Formula & Symmetry & Case & experiment & Theory & Remark & Result \\
\hline
ZnSiS₃ & R3̄ & - & - & PBEsol+D3(BJ) & - & formation energy from the elements -0.73 eV per atom \\
InTiZnGa & Pmmm & - & - & HSEsol & - & lowest q = 0 optical phonon frequency ν_opt (minus sign if imaginary) 116.1 cm⁻¹ \\
CdSiN₂ & I4̄2d & - & - & r2SCAN meta-GGA & - & volume 11.8 A^3/atom \\
CaSb₂S₄ & R3̄m & - & - & HSE06+D3(BJ) & - & volume 22.9 A^3/atom \\
Al₂HfN₂ & C2/m & - & - & HSEsol & - & calculated energy gap 0.00 eV \\
Cs₂MoO₂S₂ & C2/c & -3.6% biaxial strain in the (001) plane, other dimensions held & - & B1WC & - & calculated smallest valence-to-conduction band gap at the same k-point 3.446 eV \\
Ag & Fm3̄m & +2% uniaxial strain along [110], other dimensions held & - & HSE12s & - & near-Fermi-level density of states (DOS, window half-width ≈ 0.2 eV) 0.238 states/eV per atom; average v_F 16.08 10⁵ m/s \\
In₃Al₂PSb₄ & R3m & +2% biaxial strain in the (0001) plane & - & r2SCAN meta-GGA & - & (0001) out-of-plane strain -1.054 % \\
B₄N₃P & P3m1 & - & - & HSE06 hybrid DFT & - & calculated energy gap 0.00 eV \\
hexagonal Fe₃Sn & - & - & net moment 1.7 μB/atom (at 2 K, by SQUID magnetometry, on a single crystal) & PBEsol+SOC & - & net spin moment 1.75 μB/atom \\
PtZn₂Cu & Cmmm & - & - & DFT (PBEsol) & - & formation energy from the elements -0.33 eV per atom \\
Cs₂TeF₄Cl₂ & I4/mmm & - & - & r2SCAN meta-GGA & - & theoretical density 3.218 g/cc; nearest-neighbor distance averaged over all atoms 2.393 Å; a 7.480 Å; lattice parameter c 9.966 Å; mean distance between the tellurium site and the 4 closest atoms 2.061 Å \\
ZrMn2O6 & P-31m & at 5 GPa & - & r2SCAN meta-GGA & not the ground state & volume 10.1 A^3/atom \\
TaTi₃Si₂Ge₂ & Pmmm & - & - & MACE-MPA-0 (machine-learned potential) & - & bulk modulus B 140 GPa \\
LiAlC & F4̄3m & - & - & mTASK & - & average electron effective mass 0.24 m_e \\
Ta₂Nb₇ & C2/m & +2% biaxial strain in the (100) plane & - & HSE06 hybrid DFT & - & calculated energy gap 0.00 eV \\
Fe₂CoPd₂Ni & P4mm & - & - & rVV10 & - & near-Fermi-level density of states (DOS, window half-width ≈ 0.2 eV) 1.027 states/eV per atom; spin polarization around the Fermi energy -70.21 %; largest atomic spin magnetic moment 2.862 μ_B \\
LaRu₂SiAs & I4mm & -1% biaxial strain in the (001) plane & - & r2SCAN meta-GGA & - & lowest q = 0 optical phonon frequency ν_opt (minus sign if imaginary) 117.5 cm⁻¹ \\
Cd₅Se₃Te₂ & Imm2 & +1.6% biaxial strain in the (010) plane & - & DFT (PBEsol) & - & volume 30.9 A^3/atom \\
KLiMgSe2 & I-4m2 & - & - & r2SCAN+D3(BJ) & doubtful: it includes the strain energy of another functional's geometry & formation energy from the elements -1.49 eV per atom \\
WSi₅C₆ & P3m1 & - & - & r2SCAN meta-GGA & - & formation energy from the elements -0.14 eV per atom \\
ZrNbAl & I4/mmm & - & - & r2SCAN meta-GGA & - & a 3.889 Å; lattice parameter c 15.43 Å; theoretical density 6.007 g/cc; nearest-neighbor distance averaged over all atoms 2.804 Å; average bond length from Al to its 9 closest atoms 2.840 Å \\
CaAgSeBr & R3̄m & - & - & r2SCAN-L & - & calculated energy gap 1.92 eV \\
K₃RbSr₄Bi₄ & I4mm & - & - & HSE06 hybrid DFT & - & volume 46.8 A^3/atom \\